cesium hexachlorotantalate (space group P6_3mc) | a learned potential, harmonic, on a structure that the potential relaxed and DFT didn't | lowest optical phonon at Γ (negative if imaginary) by a learned potential 20 cm⁻¹ | highest phonon at Γ without the LO shift by a learned potential 381 cm⁻¹ | lowest phonon among the waves that double the cell (negative if imaginary) by a learned potential 13 cm⁻¹ | most imaginary phonon (negative, or 0 if there is none) by a learned potential 0 cm⁻¹ | top of the phonon spectrum by a learned potential 381 cm⁻¹ | mean phonon frequency by a learned potential 158 cm⁻¹
AgBiCu2I6 (space group C2) | HSE06 | theoretical least direct gap 2.33 eV; vs expt.: AgBiCu2I6 (trigonal, cation-disordered, R-3m): band gap = 2.06 eV (film, optical absorption)
Cs3TlPb4 (space group Cmcm) | r²SCAN | volume 50.6 Å³/atom
ordered AuI0.5Cl0.5 (space group Amm2) | HSE06 | theoretical least direct gap 3.13 eV
FeAuAl3 (space group P3m1) | r²SCAN | largest atomic moment 1.66 μB | magnetisation 0.21 T | size of the spin polarisation at Fermi level 40 % | lead of parallel spins over the best other order 2 meV per magnetic atom
Cs3Lu2Cl9 (space group R3m) | r2SCAN+rVV10 | density 4.10 g/cm³ | energy above competing phases 9 meV/atom | cohesive energy 4.26 eV/atom
ilmenite-type sodium manganese trichloride | r2SCAN with spin-orbit coupling, self-consistent | self-consistent anisotropy constant K in r2SCAN -0.15 MJ/m³ | self-consistent anisotropy energy per magnetic atom in r2SCAN -0.107 meV
PbW3O9 (space group P6/mmm) | r²SCAN | volume 13.9 Å³/atom
CsRuO3 (space group P-6m2), temperature: 800 | PET-OMat, by classical dynamics at 300 K | linear thermal expansion at 300 K in dynamics under a universal potential 38.6 10⁻⁶/K
V2MoO6 (space group P4_2/mnm) | r²SCAN | density 5.26 g/cm³ | energy above competing phases 10 meV/atom | cohesive energy 6.01 eV/atom | states at Fermi level 0.39 per eV per atom
lithium perrhenate (space group I4_1/a) | r²SCAN | volume 12.8 Å³/atom; vs expt.: LiReO4 (P-1): volume = 14.47 Å³/atom (diffraction)
SrMnTc2O6 (space group Pc) | r2SCAN+U | largest atomic moment 4.22 μB | magnetisation 0.00 T | lead of parallel spins over the best other order -197 meV per magnetic atom